* SnSSe (P3m1), point defect P_Se (site 2 of 3), 1 of 12 replaced: PBE+D3(BJ) (remark: doubtful: the moment doesn't fit the electron count, so bands are partly filled on this k-mesh) computed widest gap near the Fermi level 0.382 eV, computed gap between filled and empty levels 0.000 eV [experiment: SnSSe (alloy, P-3m1): band gap = 1.59 eV (nanostructure, diffuse reflectance)]